1. monoclinic ThAgLiK$_2$O$_4$ (Cm): DFT-HSE06 calculated smallest direct gap 4.227 eV
2. monoclinic AlGaS$_3$ (Cc): LDA+SOC calculated smallest direct gap 2.049 eV
3. tetragonal Al$_2$GaPAs$_2$ (I$\bar{4}$m2): GW (G₀W₀@PBE) calculated smallest direct gap 2.165 eV
4. orthorhombic LiSi$_2$P$_3$ (Imm2): DFT-PBEsol (remark: doubtful: the gap is so narrow that the bands may be crossed or inverted) calculated smallest direct gap 0.037 eV
5. monoclinic ZnTlNaS$_2$ (C2/m): GW (G₀W₀@HSE06) calculated smallest direct gap 2.826 eV
6. Mg2Zn3S3Te2 (R3m), +2% uniaxial strain along [1-100]: CAM-B3LYP (remark: doubtful: the k-mesh, or the interpolation on it, may be too coarse) calculated smallest direct gap 4.799 eV
7. tetragonal SnTiO$_4$ (I$\bar{4}$m2), (001) biaxial strain, ε = +3%: DFT-r2SCAN calculated smallest direct gap 2.973 eV
8. MgLa2GeO6 (R-3), at 5 GPa: evGW0@r2SCAN calculated smallest direct gap 7.667 eV
9. rock-salt PbTe (Fm-3m), +1.5% uniaxial strain along [110]: AM05 calculated smallest direct gap 0.777 eV; vs lab value: unstrained PbTe (rocksalt, Fm-3m): smallest direct gap 0.32 eV (300 K, direct)
10. LaFBr2 (P63/mmc), +1.5% uniaxial strain along [11-20], other dimensions held: HSE06+D3 calculated smallest direct gap 5.118 eV, energy difference ΔE with respect to the unstrained lattice 1.498 meV/atom, applied uniaxial stress (σ > 0 for tension) 1.227 GPa
11. orthorhombic Al$_2$B$_3$N$_4$P (Imm2): DFT-r2SCAN calculated smallest direct gap 1.426 eV
12. rhombohedral WSTe (R3m), pressure: 1 GPa: HSE06@PBE calculated smallest direct gap 1.982 eV
13. orthorhombic ZnCd$_2$STe$_2$ (Imm2): HISS calculated smallest direct gap 1.778 eV
14. tetragonal AlBAs$_2$ (P$\bar{4}$m2), (001) biaxial strain, ε = +1.5%: DFT-HSE06 calculated smallest direct gap 1.175 eV, energy difference ΔE with respect to the unstrained lattice 4.591 meV/atom, half-trace of the in-plane stress tensor (compression negative) 2.673 GPa
15. orthorhombic carbon subsulfide (Cmce): DFT-r2SCAN calculated smallest direct gap 2.377 eV
16. CsMg$_4$PAs$_2$ (P4/mmm, No. 123), biaxially strained by +2% in the (100) plane, cell otherwise fixed: DFT-HSE06 calculated smallest direct gap 2.040 eV, energy difference ΔE with respect to the unstrained lattice 4.624 meV/atom, half-trace of the in-plane stress tensor (compression negative) 1.340 GPa
17. orthorhombic ordered Sr$_{0.5}$Ca$_{0.5}$SnO$_3$ (Imm2): DFT-HSE06 calculated smallest direct gap 3.805 eV
18. Cs2PoBrCl5 (I4mm), (100) biaxial strain, ε = +1%: DFT-r2SCAN calculated smallest direct gap 3.666 eV
19. rhombohedral BiY$_2$KO$_6$ (R3), pressure: 8 GPa: DFT (LDA) calculated smallest direct gap 2.072 eV
20. rhombohedral AgMgCl$_3$ (R$\bar{3}$), (0001) biaxial strain, ε = +1.5%: DFT-PBEsol calculated smallest direct gap 3.015 eV
21. monoclinic NbS$_2$Cl$_2$ (C2/m): PBE0 calculated smallest direct gap 3.150 eV
22. CaMgSn2O6 (Imm2): DFT (LDA) calculated smallest direct gap 1.966 eV
23. tetragonal Tl$_2$MgSiSe$_4$ (I$\bar{4}$2m), +2% (001) biaxial strain, out-of-plane dimension fixed: DFT (LDA) calculated smallest direct gap 0.391 eV
24. triclinic Sn$_2$PtPdS$_8$ (P$\bar{1}$), +3.6% (100) biaxial strain, out-of-plane dimension fixed: optB88-vdW calculated smallest direct gap 0.903 eV
25. orthorhombic LaGaO3 (Pnma), +0.75% biaxial strain in the (001) plane: DFT-HSE06 calculated smallest direct gap 5.500 eV; vs lab value: unstrained LaGaO3 (Pnma): band gap 4.4 eV
26. rhombohedral CuCa$_2$O$_2$Br (R$\bar{3}$m): M06 calculated smallest direct gap 5.252 eV
27. rhombohedral ordered ZnS$_{0.75}$Te$_{0.25}$ (R3m): DFT-r2SCAN calculated smallest direct gap 0.711 eV
28. rhombohedral bismuth scandate (R3c): GW (G₀W₀@r2SCAN) calculated smallest direct gap 4.295 eV
29. InGaPAs (Pmm2), -3.6% uniaxial strain along [001]: MN15 calculated smallest direct gap 2.478 eV
30. tetragonal ordered AlAs$_{0.2}$Sb$_{0.8}$ (I$\bar{4}$), pressure: 0.5 GPa: evGW0@PBEsol calculated smallest direct gap 2.099 eV
31. Ca3PBr3 (Pm-3m): DSH calculated smallest direct gap 3.358 eV
32. monoclinic ZnHg$_2$MgCd$_2$S$_6$ (Cm), (001) biaxial strain, ε = -3%: DD-RSH-CAM calculated smallest direct gap 2.271 eV